How well do first-principles methods describe C3H8N4O2S (P21/c)?

### Volume
| source | value | notes |
|---|---|---|
| r2SCAN+rVV10 | 9.75 Å³/atom | calculated |
| lab | 10.12 Å³/atom | 100 K, diffraction |